Compound; Symmetry; Case; Method; Result; measured
Be₂V(PO₄)₂; P3̄; -; r2SCAN+U; "shear elastic modulus 77 GPa; modulus of elasticity in tension 195 GPa"; -
MnO₂; I4₁/amd; -; r2SCAN+U; "maximum magnetic moment on an individual atom 2.54 μB; volume magnetization μ0M 0.00 T; E(lowest non-FM order) − E(FM) -27 meV per magnetic atom"; MnO2 (P42/mnm): ordered moment = 2.34 μB (for Mn)
MgScTi3V3N8; R-3m; -; r2SCAN; compression modulus 248 GPa; -
Sr₂SeI₂; R3̄m; -; r2SCAN+rVV10; "density 4.38 g cm⁻³; decomposition energy ΔEd (compound minus competing phases) 23 meV per atom; atomisation energy per atom 4.00 eV atom⁻¹"; -
In₂MoO₃; P3; -; r2SCAN; total magnetic moment per atom 0.00 μB per atom; -
ZrMnP₂S; Pmmn; -; r2SCAN+rVV10; total magnetic moment per atom 0.00 μB per atom; -
MnTiTe₂; Pnma; -; r2SCAN+rVV10; "maximum magnetic moment on an individual atom 4.28 μB; volume magnetization μ0M 0.00 T; absolute value of the spin polarization at EF 0.00 %; E(lowest non-FM order) − E(FM) -114 meV per magnetic atom"; -
gamma-In2Se3; P61; (10-10) surface; r2SCAN+rVV10; specific surface energy 0.49 J/m2; -
Na₂SnOsO₆; P2₁/c; -; r2SCANh; "calculated Eg (direct) 0.83 eV; density 6.66 g cm⁻³; decomposition energy ΔEd (compound minus competing phases) 68 meV per atom"; -
BaTa₅Ni₃; Pbcm; -; r2SCAN; "density 11.43 g cm⁻³; decomposition energy ΔEd (compound minus competing phases) 71 meV per atom; atomisation energy per atom 6.36 eV atom⁻¹; D(EF) 0.95 per eV per atom"; -
LuSc3O6; I212121; -; r2SCAN; total magnetic moment per atom 0.00 μB per atom; -
Mn₄SiB; P3m1; -; r2SCAN; "maximum magnetic moment on an individual atom 3.63 μB; volume magnetization μ0M 0.60 T; absolute value of the spin polarization at EF 1 %; E(lowest non-FM order) − E(FM) -56 meV per magnetic atom"; -
Cs₁₄(Te₃)(PO₄)₄; P1; -; r2SCAN; "density 4.59 g cm⁻³; decomposition energy ΔEd (compound minus competing phases) 30 meV per atom"; -
As2TeS2; Cmc21; -; optB86b-vdW; "density 4.25 g cm⁻³; decomposition energy ΔEd (compound minus competing phases) 59 meV per atom"; -
Ta₂Zn₄N; P3; -; r2SCAN; E_f -0.37 eV atom⁻¹; -
(112) tetragonal Mo₅Si₃ surface; -; -; r2SCAN; vacuum work function 4.20 eV; -